DFT results

Li2ClF (P4/mmm) by DFT-LDA -> K_0 52 GPa
CoO2, freestanding sheet, +0.8% uniaxial strain in its plane, at right angles to a shortest lattice vector by WC -> electronic density of states near the Fermi level (within about 0.2 eV) 0.670 states/eV per atom, spin polarization around the Fermi energy -87.09 %, maximum spin magnetic moment on a single atom 0.746 Bohr magnetons
ReMo3Se8 (Imm2) by PBE+D3(BJ) -> formation enthalpy -0.54 eV per atom
SrHfTe6, sheet, +4% biaxial strain in its plane by DFT (PBEsol) -> electronic density of states near the Fermi level (within about 0.2 eV) 0.490 states/eV per atom, strain energy 38.67 meV/atom, avg. in-plane σ_2D (tension > 0) 5.934 N/m
CoIr2Si6 (P-3m1), -2% uniaxial strain along [1-100] by DFT (PBE) -> lattice constant a 3.909 Å, c-axis lattice parameter 9.846 Å, density ρ 7.688 g/cm³, nearest-neighbor distance averaged over all atoms 2.377 Å, longest Si–X distance (X = first-shell neighbor) 2.970 Å, mean strain normal to the load axis 0.735 %
ScGaAl2N4 (P-42m) by PET-OMAD-S+D3(BJ) (machine-learned potential) -> K_0 183 GPa
SrCaPbTiO6 (I-4) by HSE06 hybrid DFT -> calculated band-gap energy 3.21 eV
MgZnO2 (Pmn2_1), +0.8% biaxial strain in the (001) plane by PET-OMat-S (machine-learned potential) -> strain energy 1.025 meV/atom, avg. in-plane stress (+ = tension) 1.628 GPa
HfSi3C2Ge2 (Amm2) by PET-OMat-S (machine-learned potential) -> formation enthalpy 0.19 eV per atom
FePtPd2 (Fm-3m), at 6 GPa by WC -> electronic density of states near the Fermi level (within about 0.2 eV) 0.817 states/eV per atom, average electron speed at the Fermi level 3.071 10⁵ m/s, spin polarization around the Fermi energy -17.19 %, maximum spin magnetic moment on a single atom 3.099 Bohr magnetons
WTiO4 (C2/m), -1% biaxial strain in the (001) plane by MACE-MPA-0 (machine-learned potential) -> strain energy 2.048 meV/atom, avg. in-plane stress (+ = tension) -2.576 GPa
MnTi2O4 (Fd-3m) by DFT (PBEsol) -> lattice constant a 8.463 Å, density ρ 4.704 g/cm³, nearest-neighbor distance averaged over all atoms 1.992 Å, smallest first-neighbour distance of manganese 1.974 Å, longest Mn–X distance (X = first-shell neighbor) 1.974 Å; vs experimental value: a = 8.6 Å (spinel, powder), density 4.37 g/cm³ (spinel, pycnometry)
SnSi3Ge4 (P-43m) by DFT (PBEsol) -> lattice constant a 5.675 Å, density ρ 4.483 g/cm³, nearest-neighbor distance averaged over all atoms 2.440 Å, smallest first-neighbour distance of germanium 2.422 Å, longest Ge–X distance (X = first-shell neighbor) 2.572 Å
W3MoSe8 (Imm2), +3% uniaxial strain along [001], other dimensions held by GFN1-xTB (tight binding) -> electron effective mass m* 0.84 mₑ
tetragonal BaTiO3 (P4mm), -1.5% biaxial strain in the (100) plane by GW (G₀W₀@LDA) -> calculated smallest valence-to-conduction band gap at the same k-point 3.676 eV; vs experimental value: unstrained BaTiO3 (tetragonal, P4mm): smallest direct gap 3.05 eV (single crystal, 298 K, from k^2 extrapolation, optical absorption edge)
LiTaO3 (P4/mbm) by DFT-LDA -> average volume per atom 11.0 A^3/atom; vs experimental value: LiTaO3 (R3c): volume 10.57 Å³/atom (293 K, diffraction)